Computed values

crystal, space group, case, method, remark, result, experiment
SrHfO3, R-3c, -, r²SCAN-L, -, computed band gap 4.38 eV, "SrHfO3 (cubic perovskite, Pm-3m): band gap 6.1 eV"
blue gold (AuIn₂), -, "under biaxial strain of +1% in the (110) plane, other dimensions fixed", r2SCAN, without LO-TO splitting, highest optical phonon frequency at Γ 113 1/cm, -
PdAl2, Fm-3m, "+3.6% biaxial strain in the (001) plane, other dimensions held", optPBE-vdW, -, softest optical mode frequency at q = 0 (negative if unstable) 192.6 1/cm, -
SeTa₂, "P4/nmm, No. 129", biaxially strained by +3% in the (001) plane, HSE06+D3(BJ), without LO-TO splitting, highest optical phonon frequency at Γ 238 1/cm, -
InKO₂, "Pna2₁, No. 33", -, r2SCAN, without LO-TO splitting, highest optical phonon frequency at Γ 651 1/cm, -
NSc₂, "P6₃mc, No. 186", -, PBEsol, -, V/N 15.7 Å³/atom, -
Ag₂Rh₅, "I4/mmm, No. 139", -, r2SCAN, -, unit-cell parameter a 2.720 Å; unit-cell parameter c 27.78 Å; volumetric mass density 11.80 g/cm^3; mean nearest-neighbor separation 2.671 Å; distance from silver to the closest atom in its first coordination shell 2.720 Å; longest Ag bond length in the first coordination shell 2.936 Å, -
CuInSn, "P2/m, No. 10", keeping the AgInSn lattice, HSE06, -, electronic density of states near the Fermi level (within about 0.2 eV) 0.386 states/eV per atom, -
Ti4Ru, R-3m, -, PBEsol, -, elastic constant C33 270.8 GPa; elastic constant C44 68.79 GPa; Poisson's ratio νH in the Hill approximation 0.302; longitudinal wave velocity of the polycrystalline aggregate 6.213 km/s; transverse acoustic velocity vT in polycrystalline form 3.310 km/s; θD from the mean sound velocity 441.9 K, -
CdK₂S₄Sn, "I-4, No. 82", P = 2 GPa, HSE06, -, "computed direct gap Eg,dir 2.804 eV", -
Cl₂Cs₂F₄Ti, "C2/m, No. 12", -, PBEsol, -, static k value 6.1, -
Al₃CuRu₂, "Cmmm, No. 65", -, r2SCAN, -, electronic density of states near the Fermi level (within about 0.2 eV) 0.298 states/eV per atom, -
As₂S₃ (arsenic trisulfide), "Pmn2₁, No. 31", -, HSE06+D3(BJ), -, V/N 24.5 Å³/atom, As2S3 (P21/c): volume 23.14 Å³/atom (diffraction)
ordered Ba₀.₅Sr₂.₅SiO₅, "Fmm2, No. 42", -, PBEsol, without LO-TO splitting, highest optical phonon frequency at Γ 916 1/cm, -
FeP₂RhSr, "I-4m2, No. 119", -, rev-vdW-DF2, -, electronic density of states near the Fermi level (within about 0.4 eV) 0.476 states/eV per atom, -
Nb₃O₈W, "Pm-3m, No. 221", -, r²SCAN+SOC, -, V/N 10.1 Å³/atom, -
Ba₃OS₄Ti, "R3m, No. 160", -, HSE06, -, volumetric mass density 3.766 g/cm^3; mean nearest-neighbor separation 2.456 Å; unit-cell parameter a 9.393 Å; unit-cell parameter c 10.46 Å; average first-shell bond length around the Ti site 1.726 Å, -
C₂INO, "P-1, No. 2", -, WC, doubtful: it includes the strain energy of another functional's geometry, formation enthalpy 0.11 eV atom⁻¹, -
ClF₂Li, "P6₃/mmc, No. 194", -, PBEsol, -, formation enthalpy -1.67 eV atom⁻¹, -
SnGePb6, P3m1, -, r²SCAN+SOC, doubtful: it includes the strain energy of another functional's geometry, formation enthalpy 0.23 eV atom⁻¹, -
Al₂AsInP₂, "I-4m2, No. 119", -, PET-OMat-S (machine-learned potential), -, formation enthalpy -0.44 eV atom⁻¹, -
ordered Cd₀.₂Zn₀.₈Te, "R3m, No. 160", -, r²SCAN+SOC, -, V/N 29.9 Å³/atom, -
HfMgN₄Sc₂, "P2/m, No. 10", -, PET-OMAD-S (machine-learned potential), -, softest optical mode frequency at q = 0 (negative if unstable) 136.8 1/cm, -
NaScSeTe, "R3m, No. 160", -, HSE06, -, formation enthalpy -1.58 eV atom⁻¹, -